[mBEEF] rhombohedral WSi4C5 (#160): D(E) averaged from about 0.4 eV below to about 0.4 eV above EF = 0.238 states/eV per atom
[LDA] hexagonal InAuSc (#187), (11-20) face, t_film = 7.0 Å: vacuum work function = 4.18 eV
[r²SCAN+SOC] hexagonal Au3Mg2Ca3 (#193), neutral magnesium on the calcium site (MgCa), 32-atom host supercell, chemical potentials taken from the elemental phases (remark: doubtful: it includes the strain energy of another functional's geometry): defect formation energy = 0.57 eV
[r²SCAN+D3(BJ)] rhombohedral La2GeI2 (#166), two-dimensional crystal, 1 monolayer: conduction-band effective mass = 0.31 m0
[r²SCAN+rVV10] monoclinic Lu2GeSiO7 (#8), neutral copper interstitial (Cu_i), 33-atom host supercell, chemical potentials taken from the elemental phases (remark: doubtful: it includes the strain energy of another functional's geometry): defect formation energy = 3.82 eV
[r2SCAN] Mg7PbGe4 (Cm), far pair (remark: doubtful: the cells may differ in a second way, such as a distortion that only some of them made, so their differences needn't come from the stated change): defect pairing energy (negative when pairing is favourable) = -1.053 eV
[PBEsol] monoclinic ZnTlCl3 (#12), neutral thallium vacancy defect (VTl), 30 atoms per supercell: net magnetic moment of the simulation cell (spin only) = 1 μB, maximum spin magnetic moment on a single atom = 0.259 μB
[PBEsol] triclinic ZrSrP2O8 (#2), oxygen-site hydrogen (HO) (site 7 of 8), on 1 of 32 sublattice sites: substitution energy E_sub = 6.07 eV
[r²SCAN+rVV10] tetragonal Ru2VMg (#123), neutral magnesium on the vanadium site (Mg_V), 32 atoms per supercell: D(E) averaged from about 0.4 eV below to about 0.4 eV above EF = 0.762 states/eV per atom
[r²SCAN+rVV10] ScHf4In5 (P4/mmm): D(E) averaged from about 0.4 eV below to about 0.4 eV above EF = 0.621 states/eV per atom
[PBEsol] PdCa3Ba, slab model of the (10-10) surface, roughly 14 angstroms thick, using the ordered phase's crystallographic axes, outermost barium atoms replaced by strontium: D(E) averaged from about 0.2 eV below to about 0.2 eV above EF = 0.828 states/eV per atom
[PBEsol] cubic NbBaO3, niobium-site tantalum (TaNb), on 1 of 7 sublattice sites: D(E) averaged from about 0.4 eV below to about 0.4 eV above EF = 0.240 states/eV per atom
[LDA] RuV2, slab model of the (0001) surface, t_film ≈ 13 Å, surface ∥ parent {111}_cubic, outermost V → Ta: D(E) averaged from about 0.2 eV below to about 0.2 eV above EF = 0.815 states/eV per atom
[r2SCAN] rhombohedral Al9Cu4Pt2 (#146), neutral aluminum vacancy defect (VAl) (site 5 of 5), 30 atoms per supercell: average outward displacement of the defect's nearest neighbors = -0.045 angstrom, maximum atomic displacement in the host lattice = 0.186 angstrom
[r²SCAN+rVV10] tetragonal AlNb4B (#124), (101) face, t_film = 7.7 Å: vacuum work function = 3.87 eV
[OFR2] Ti2AlN (P63/mmc), Ga substituting for Al, 1 in 8 (remark: doubtful: it includes the strain energy of another functional's geometry): substitution energy E_sub = -0.09 eV
[HSE06] CoTeMoO6, sheet: E_vac − E_CBM = 4.49 eV
[rMS-RPBEl] orthorhombic SnCs2BrI3 (#71), (100) face, t_film = 8.6 Å (remark: doubtful: it includes the strain energy of another functional's geometry): γ_surf = 0.06 J m-2
[PBEsol] orthorhombic ordered Ba0.5Sr0.5Ga2O4 (#44), gallium-site zinc (ZnGa), on 1 of 8 sublattice sites: net magnetic moment of the simulation cell (spin only) = 1 μB, maximum spin magnetic moment on a single atom = 0.251 μB
[SOGGA] orthorhombic In2Pd3Sb (#63), (100) face, t_film = 12.2 Å: vacuum work function = 4.29 eV
[HSE06] trigonal Pd2Pt7 (#162), (0001) face, t_film = 6.8 Å: vacuum work function = 6.03 eV
[HSE06] trigonal Al2CuNi3Hf2 (#156), (11-20) face, t_film = 6.1 Å (remark: doubtful: it includes the strain energy of another functional's geometry): γ_surf = 2.21 J m-2
[PBE0] monoclinic Bi2Sr2O5 (#11), bismuth-site germanium (GeBi) (site 2 of 2), on 1 of 8 sublattice sites: theoretical max. energy gap near EF = 2.464 eV, theoretical highest occupied to lowest unoccupied eigenvalue gap = 2.464 eV, net magnetic moment of the simulation cell (spin only) = 1 μB, maximum spin magnetic moment on a single atom = 0.121 μB
[PET-OMAD-S (machine-learned potential)] tetragonal Pd4RuTi3 (#123): C44 = 70.70 GPa, polycrystalline Poisson's ratio ν (Hill average) = 0.361, aggregate compressional wave velocity VP = 5.199 km/s, vt (polycrystal) = 2.427 km/s, Debye temperature ΘD from the average sound velocity = 331.9 K
[HSE06] tetragonal ordered SrMg0.8Zn0.2 (#123): theoretical electronic band gap = 0.00 eV
[r2SCAN] AlCu2Ca, slab model of the (11-20) surface, approx. thickness 10 Å, Sn instead of the outermost Al: D(E) averaged from about 0.2 eV below to about 0.2 eV above EF = 0.386 states/eV per atom
[r²SCAN+rVV10] MnPS3 (C2/m), Co substituting for Mn, 1 in 6: theoretical max. energy gap near EF = 0.849 eV, theoretical highest occupied to lowest unoccupied eigenvalue gap = 0.830 eV; vs expt.: undoped MnPS3 (layered MPS3 structure, C2/m): band gap = 2.94 eV (5 K, optical)
[r2SCAN] trigonal Bi2AcLi3 (#164), (11-20) face, t_film = 4.8 Å: γ_surf = 0.58 J m-2
[HSE06] orthorhombic PdMg2O4 (#74), magnesium-site lithium (LiMg) (6-fold site), on 1 of 16 sublattice sites (remark: doubtful: it includes the strain energy of another functional's geometry): substitution energy E_sub = 4.32 eV
[HSE06@PBE] anatase HfO2: theoretical smallest valence-to-conduction band gap at the same k-point = 6.558 eV; vs expt.: HfO2 (monoclinic, P21/c): smallest direct gap = 5.61 eV (powder, 300 K, diffuse reflectance)
[M05-2X] orthorhombic GaSBr (#31), gallium-site lead (PbGa), on 1 of 8 sublattice sites (remark: doubtful): theoretical max. energy gap near EF = 3.125 eV
[SOGGA] Co3NiSiGe (Pmn21), (100) surface, 7.4 Å film: D(E) averaged from about 0.2 eV below to about 0.2 eV above EF = 1.033 states/eV per atom, spin polarization P close to the Fermi level = -45.02 %, maximum spin magnetic moment on a single atom = 1.206 μB